DFT results

Crystal & Space group & System & Method & Volume per atom [A^3/atom] & expt. \\
\hline
ScLuAl2O6 & #121 & - & MACE-MPA-0 (machine-learned potential) & 9.7 & - \\
hcp ruthenium & - & at 4 GPa & WC & 13.3 & Ru (P63/mmc) at ambient pressure: volume 13.55 Å³/atom (diffraction) \\
Pb4Zn4S7Se & #8 & - & LDA & 22.8 & - \\
W3Ge2Si4 & #8 & - & PET-OMat-S (machine-learned potential) & 14.2 & - \\